First-principles data

When Mo3Sb2 in R-3m, #166 (at 6 GPa) is calculated with RPBE, the electronic density of states near the Fermi level (within about 0.2 eV) is 0.758 states/eV per atom.

When zinc silicate-II (-2% biaxial strain in the (001) plane) is calculated with GGA-PBE, the strain energy per atom is 4.155 meV per atom and the average of the two in-plane principal stresses (tension taken as positive) is -2.558 GPa.

When WRuO4 in Cmmm (-2.4% biaxial strain in the (001) plane) is calculated with r²SCAN, the calculated E_gap is 0.00 eV.

We ran PBE+D3 on Li2N2S3O3 in C2 and found that its cell volume per atom is 13.7 Å3/atom.

When ordered Sn0.5Ge0.25Si0.25 in P-4m2, #115 is calculated with GGA-PBEsol (remark: doubtful), the isotropic shear modulus μ (Hill approximation) is 29.98 GPa, the VRH-averaged elastic modulus E is 76.57 GPa, the single-crystal elastic constant C11 is 102.4 GPa, the single-crystal elastic constant C12 is 25.89 GPa, the single-crystal elastic constant C13 is 43.08 GPa and the single-crystal elastic constant C33 is 85.98 GPa.

We ran SevenNet-0 (machine-learned potential) on scheelite-type hafnium germanate (+0.75% uniaxial strain along [110]) and found that its strain energy per atom is 0.411 meV per atom and its stress along the uniaxial loading direction (positive for tension) is 1.662 GPa.

We ran GGA-PBEsol on ordered ZnS0.5Se0.5 in P3m1, #156 (at 3 GPa) and found that its calculated E_gap is 1.53 eV.

When anti-CdCl2-type cesium oxide is calculated with revPBE+D3(BJ), the cell volume per atom is 33.9 Å3/atom. Experimentally, it has a volume of 33.10 Å³/atom (diffraction).

When delta′-NbN in P63/mmc is calculated with GGA-PBE (remark: without LO-TO splitting), the highest-frequency Γ mode without LO–TO splitting is 639 cm-1.

When manganese gallium nitride in P4/mmm, #123 is calculated with AM05 (remark: not the ground state), the net magnetization is 0.00 μB per atom.

When BaO2TeTi in I4mm, #107 (on the lattice of PbTiO2Te) is calculated with GGA-PBEsol, the electronic density of states near the Fermi level (within about 0.2 eV) is 0.266 states/eV per atom.

When SSe5Sn2Zr in P3m1, #156 is calculated with HSE, the calculated E_gap is 1.10 eV.

We ran SCAN on CuMn2Ni in R3m, #160 and found that its electronic density of states near the Fermi level (within about 0.2 eV) is 1.172 states/eV per atom and its mean magnitude of the group velocity on the Fermi surface is 2.478 10⁵ m/s.

We ran rev-vdW-DF2 on NbReS2Te2 in Pmn21, #31 and found that its electronic density of states near the Fermi level (within about 0.4 eV) is 0.386 states/eV per atom.

When GeN2OSi in Cc, #9 (+1% uniaxial strain along [100]) is calculated with HSE06@PBE, the calculated minimum vertical band gap is 5.100 eV.

When CoGe2IrSi2 in R-3m, #166 is calculated with GGA-PBEsol, the cell volume per atom is 14.8 Å3/atom.

When alpha-quartz silica is calculated with Tersoff (force field), the cell volume per atom is 13.7 Å3/atom. When SiO2 (P3121) is measured, the volume is 12.56 Å³/atom (diffraction).

We ran GGA-PBEsol on ordered Al1.5Ga1.5N2As in P3m1, #156 (+1.6% biaxial strain in the (0001) plane) and found that its out-of-plane strain normal to (0001) is -1.054 %.

When a nanosheet of HfNbSe4 is calculated with r²SCAN, the WF is 5.08 eV.

When copper thiophosphate in Pm, #6 (-1.6% biaxial strain in the (001) plane) is calculated with r²SCAN, the unit-cell parameter a is 5.818 angstrom, the unit-cell edge length b is 3.881 angstrom, the c is 6.072 angstrom, the D_calc is 4.237 g/cm^3, the ⟨dNN⟩ is 2.164 angstrom and the shortest Cu nearest-neighbour distance is 2.211 angstrom.

When a nanosheet of ordered W0.5Mo0.5Se2 (+3% biaxial strain in its plane) is calculated with HSE03, the VBM depth below vacuum is 5.64 eV.

We ran rev-vdW-DF2 on Au2CRh2S in P4mm, #99 and found that its cell volume per atom is 15.9 Å3/atom.

When MnS2 in Fd-3m (spins alternating (001) planes) is calculated with r2SCAN+rVV10, the net magnetization is 0.00 μB per atom.

When MoS5V in I4mm, #107 is calculated with GGA-PBEsol, the ΔEf is -0.23 eV/atom.